{"formula": "VPt2S6", "sg": "R-3", "case": "non-spin-polarized", "xc": "LDA", "density of states within about 0.4 eV of the Fermi energy [states/eV per atom]": 0.764}
{"formula": "TiW3", "sg": "Immm", "xc": "PET-OMAD-S (machine-learned potential)", "volume per atom [Å^3/atom]": 15.6}
{"formula": "LaLuP2", "sg": "R-3m", "xc": "WC", "density of states within about 0.2 eV of the Fermi energy [states/eV per atom]": 0.128}
{"formula": "ordered AlP0.5As0.5", "sg": "P1", "xc": "HSE06", "energy difference ΔE with respect to the I-42d ordered configuration [meV atom⁻¹]": 2.571}
{"formula": "fergusonite LuNbO4", "sg": "C2/c", "xc": "HSE06", "remark": "doubtful", "conduction-band effective mass [mₑ]": 1.40}
{"formula": "Pt3AgIn2", "sg": "P4/mmm", "xc": "LDA", "ΔEf [eV per atom]": -0.29}
{"formula": "BaVAs2O8", "sg": "C2/m", "case": "pressure: 15 GPa", "xc": "PBEsol", "net spin moment [μ_B/atom]": 0.08}
{"formula": "Pd5Ag", "sg": "C2/m", "case": "under biaxial strain of +1% in the (001) plane", "xc": "EAM (force field)", "strain energy per atom [meV atom⁻¹]": 2.282, "mean in-plane stress (negative in compression) [GPa]": 2.354}
{"formula": "Ca4Bi2O", "sg": "I4/mmm", "measured": "a = 4.719 Å", "xc": "HSE06", "lattice parameter a [angstrom]": 4.744, "cell parameter along the c axis [angstrom]": 16.55, "mass per unit volume [g/cm3]": 5.297, "mean nearest-neighbour (NN) spacing [angstrom]": 2.717, "min. Ca–1NN distance [angstrom]": 2.372, "maximum first-shell bond length around calcium [angstrom]": 2.705}
{"formula": "Ta2WS4Te2", "sg": "P3m1", "xc": "LDA", "density of states within about 0.2 eV of the Fermi energy [states/eV per atom]": 0.699}
{"formula": "Pb4Sn2S3Se3", "sg": "Cm", "xc": "TM", "remark": "doubtful: it includes the strain energy of another functional's geometry", "ΔEf [eV per atom]": -0.53}
{"formula": "ScSb5Te9", "sg": "P3m1", "xc": "HSE06+D3(BJ)", "calculated energy band gap [eV]": 0.57}
{"formula": "SrMgLa2O5", "sg": "Immm", "xc": "rSCAN", "calculated Eg (direct) [eV]": 3.446}
{"formula": "Rb2PuCl6", "sg": "P-3m1", "xc": "PBEsol+SOC", "largest single-site spin moment (m_max) [μ_B]": 3.829, "maximum on-site orbital magnetic moment (absolute value) [μ_B]": 3.132}
{"formula": "1T-tin diselenide", "sg": "P-3m1", "case": "+1.5% (10-10) biaxial strain, out-of-plane dimension fixed", "measured": "unstrained SnSe2 (trigonal, P-3m1): electron mass = 2.9 m_e (density-of-states)", "xc": "N12-SX", "conduction-band effective mass [mₑ]": 0.39}
{"formula": "Nb6C", "sg": "P-31m", "case": "constrained to the Zr6C lattice", "xc": "HSEsol", "calculated energy band gap [eV]": 0.00}
{"formula": "InB3N2As2", "sg": "Pmm2", "xc": "EV93", "remark": "doubtful", "one-third of the trace of the high-frequency dielectric tensor": 13.41, "orientationally averaged refractive index in the long-wavelength limit": 3.662}
{"formula": "scrutinyite (lead dioxide)", "case": "pressure: 6 GPa", "measured": "PbO2 (Pbcn) at ambient pressure: volume = 13.49 Å³/atom (diffraction)", "xc": "PBEsol", "volume per atom [Å^3/atom]": 12.9}
{"formula": "WMo2O8", "sg": "P-3m1", "xc": "HSE06", "density of states within about 0.4 eV of the Fermi energy [states/eV per atom]": 0.204}
{"formula": "Ta4V6GeSi", "sg": "P-3m1", "case": "+2% biaxial strain in the (0001) plane, other dimensions held", "xc": "r2SCAN", "mean nearest-neighbour (NN) spacing [angstrom]": 2.631, "min. V–1NN distance [angstrom]": 2.437, "maximum first-shell bond length around vanadium [angstrom]": 2.608}
{"formula": "Sm2YMn4Sn4", "sg": "Immm", "xc": "PET-OMat-S (machine-learned potential)", "ΔEf [eV per atom]": -0.33}
{"formula": "C10H8Br2Cl2Sb2Pt", "sg": "P-1", "xc": "rVV10", "volume per atom [Å^3/atom]": 14.8}
{"formula": "ordered Hf0.25Zr0.75Se1.5Te0.5", "sg": "P3m1", "xc": "r²SCAN-L", "remark": "doubtful: it includes the strain energy of another functional's geometry", "ΔEf [eV per atom]": -1.36}
{"formula": "WAlO4", "sg": "Pmmm", "xc": "HSE06", "remark": "doubtful: it includes the strain energy of another functional's geometry", "ΔEf [eV per atom]": -2.27}
{"formula": "NpGa3", "sg": "P4/mmm", "xc": "PBEsol+SOC", "remark": "not the ground state", "net spin moment [μ_B/atom]": 0.00}
{"formula": "Ba2OHI", "sg": "P-1", "case": "43% unlike-species pairs, P-1 ordering", "xc": "SOGGA11", "remark": "doubtful: it includes the strain energy of another functional's geometry", "energy difference ΔE with respect to the C2/m ordered configuration [meV atom⁻¹]": -25.65}
{"formula": "Hf2V3Rh", "sg": "R-3m", "xc": "r2SCAN", "lattice parameter a [angstrom]": 5.132, "cell parameter along the c axis [angstrom]": 12.71, "mass per unit volume [g/cm3]": 10.52, "mean nearest-neighbour (NN) spacing [angstrom]": 2.718, "min. Hf–1NN distance [angstrom]": 3.010, "maximum first-shell bond length around hafnium [angstrom]": 3.175}
{"formula": "TiW2Al5", "sg": "P4/mmm", "case": "uniaxially strained by -0.5% along [110]", "xc": "EAM (force field)", "volume per atom [Å^3/atom]": 17.0}
{"formula": "SrZn2O3", "sg": "Immm", "xc": "PBEsol", "total (electronic + ionic) dielectric constant": 24.9}
{"formula": "ordered Sc0.2In0.4Al0.2Ga0.2N", "sg": "Cm", "xc": "PBEsol", "remark": "doubtful", "harmonic average of the effective mass of holes over crystal directions [mₑ]": 0.603}
{"formula": "As2STe2", "sg": "P2/m", "xc": "rev-vdW-DF2", "volume per atom [Å^3/atom]": 25.6}
{"formula": "Ba6Bi3N2", "sg": "I4/mmm", "xc": "r²SCAN+rVV10", "volume per atom [Å^3/atom]": 36.9}